According to PET-MAD, Reuss's bound at 300 K, on a structure that the potential relaxed and DFT didn't, CuAl2-type NiZr<sub>2</sub> has a bulk modulus K of 100 GPa. In the lab, it shows a bulk modulus of 119 GPa (CuAl2 type (C16), extrapolated to 0 K). At the PBE0 level, Ba<sub>2</sub>GaSe<sub>4</sub> (P2<sub>1</sub>/c, No. 14) shows a volume of 31.1 Å^3/atom. At the AM05 level, Au<sub>2</sub>Tm (I4/mmm, No. 139) shows a volume of 19.5 Å^3/atom. When it is measured, the volume is 19.69 Å³/atom (diffraction). At the BLYP level, Ga<sub>2</sub>O<sub>4</sub>Sr (P2<sub>1</sub>/c, No. 14) (remark: of the electrons alone, at long wavelengths) shows a refraction index of 1.83 and a birefringence δ of 0.0484. According to RPBE, Bi<sub>2</sub>CaMg<sub>2</sub> (P-3m1, No. 164) has a cell length a of 4.844 Å and a c-axis lattice parameter of 7.836 Å. As measured, it has a = 4.724, c = 7.651 Å (173 K, diffraction). At the vdW-DF2 level, tetragonal FeSe shows a v<sub>L</sub> of 2.88 km s⁻¹, a transverse sound velocity of 1.72 km s⁻¹ and a characteristic Debye temperature Θ of 184 K. In the lab, FeSe (P4/nmm) shows a Debye temperature of 223 K (in the orthorhombic phase below about 90 K, from the low-temperature heat capacity, on a single crystal). According to PBE0, K3SmGa3B12S12I (P6322) has a formation energy from the elements of -0.92 eV atom⁻¹. At the MS2 level, As<sub>2</sub>In<sub>2</sub>Sr (P6<sub>3</sub>/mmc, No. 194) shows a volume of 28.2 Å^3/atom. According to HSEsol, orthorhombic CoP has a cell length a of 4.981 Å, a unit cell dimension b of 3.189 Å and a c-axis lattice parameter of 5.446 Å. When it is measured, a = 5.6 Å (oP8, on the paper's own axes). According to AM05, Si<sub>2</sub>Th (P6/mmm, No. 191) has a formation energy from the elements of -0.72 eV atom⁻¹. When it is measured, the formation enthalpy is -174.1 kJ/mol (hexagonal, 298 K). At the PBE level, T′-phase neodymium copper oxide shows a formation energy from the elements of -2.55 eV atom⁻¹. According to rVV10, rock-salt PbTe (remark: without LO-TO splitting) has a highest optical phonon frequency at Γ of 31 cm-1. When it is measured, the highest zone-centre phonon is 25.81 cm⁻¹ (rocksalt, single crystal, 100 K, inelastic neutron scattering). According to r²SCAN-L, alpha-Cd3P2 (P42/nmc) has a cell length a of 8.828 Å and a c-axis lattice parameter of 12.353 Å. Experimentally, it has a = 8.75, c = 12.28 Å (Zn3P2 type). According to RPA, B1 CTa (r2SCAN-optimized structure) has a formation energy from the elements of -0.73 eV atom⁻¹. Experiment gives it a formation enthalpy of -34 kcal/mol (cubic face-centered). At the rVV10 level, Ba<sub>2</sub>In<sub>2</sub>Se<sub>5</sub> (Pbca, No. 61) shows a cell length a of 12.429 Å, a unit cell dimension b of 13.821 Å and a c-axis lattice parameter of 13.372 Å. In experiments on it, a = 12.225, b = 13.657, c = 13.182 Å (diffraction, on the paper's own axes). According to PBE+D3, beta-MnS (F-43m, No. 216) (remark: D3 may have made this false) has a formation energy from the elements of -0.74 eV atom⁻¹. In experiments on it, the formation enthalpy is -47.6 kcal/mol, or -1.03 eV/atom (β, sphalerite, 298 K). At the revPBE level, B<sub>2</sub>HfO<sub>5</sub> (P2<sub>1</sub>/c, No. 14) shows a formation energy from the elements of -2.61 eV atom⁻¹. According to BEEF-vdW, orthorhombic perovskite NdO<sub>3</sub>Sc has a bulk modulus K of 154 GPa. At the r²SCANh level, hexagonal La<sub>2</sub>O<sub>2</sub>S (r2SCAN-optimized structure) shows a calculated smallest direct gap of 4.30 eV. According to PBE, alpha-BaZn2As2 (Pnma) has a cell length a of 10.117 Å and a unit cell dimension b of 4.283 Å. Measurements on it find a = 10.01, b = 4.246, c = 10.91 Å (diffraction, on the paper's own axes). At the LDA level, orthorhombic OsB2 (Pmmn) shows a cell length a of 2.845 Å, a unit cell dimension b of 4.641 Å and a c-axis lattice parameter of 4.042 Å. In the lab, it shows a = 4.685, b = 2.873, c = 4.077 Å (orthorhombic, powder XRD, on the paper's own axes). At the r²SCANh level, Be2(BO3)(OH) (Pbca) shows a high-frequency relative permittivity of 2.50. According to PBE, zinc-blende GaSb has a formation energy from the elements of -0.16 eV atom⁻¹. In the lab, it shows a formation enthalpy of -41.9 kJ/mol, or -0.217 eV per atom. At the r²SCAN+D3 level, CsInTe<sub>2</sub> (C2/c, No. 15) shows a cell length a of 12.439 Å, a unit cell dimension b of 12.439 Å, a c-axis lattice parameter of 18.163 Å and a β of 99.75 deg. At the PBE level, delafossite AgGaO<sub>2</sub> (R-3m, No. 166) shows a formation energy from the elements of -1.22 eV atom⁻¹. According to DD-RSH-CAM with spin-orbit coupling, demicheleite-(I) (BiIS) (Pnma, No. 62) (r2SCAN+rVV10 optimized structure) has a calculated band gap E<sub>g</sub> of 1.91 eV. In experiments on BiIS (Pnma), the band gap is 1.5 eV (powder, room-temperature diffuse reflectance). At the optB88-vdW level, Ag<sub>2</sub>KS<sub>3</sub>Sb (P-1, No. 2) shows a cell length a of 6.781 Å, a unit cell dimension b of 9.475 Å, a c-axis lattice parameter of 10.868 Å, a unit cell angle ∠(b, c) of 90.35 deg, a β of 93.30 deg and a γ of 90.77 deg. According to r²SCAN, Al<sub>2</sub>MgO<sub>4</sub> spinel (remark: of the electrons alone, at long wavelengths) has a refraction index of 1.70 and a birefringence δ of 0.000. In experiments on it, the refractive index is 1.71 (spinel, at 589 nm, natural gem). At the BEEF-vdW level, orthorhombic AlO<sub>3</sub>Sm shows a cell length a of 5.363 Å, a unit cell dimension b of 7.557 Å and a c-axis lattice parameter of 5.333 Å. In experiments on it, a = 5.29, b = 7.474, c = 5.291 Å (diffraction, on the paper's own axes). At the LDA level, ReO3-type F<sub>3</sub>Sc shows a formation energy from the elements of -4.17 eV atom⁻¹. Experiment gives F3Sc (Pm-3m) a formation enthalpy of -1629.2 kJ/mol, or -4.2214 eV/atom (298 K). According to PBEsol, Cr23C6 (Fm-3m) has a net magnetization of 0.00 Bohr magnetons per atom. At the MS2 level, Cr<sub>3</sub>Si (Pm-3n, No. 223) shows a formation energy from the elements of -0.14 eV atom⁻¹. In experiments on it, the formation enthalpy is -141.5 kJ/mol (298 K).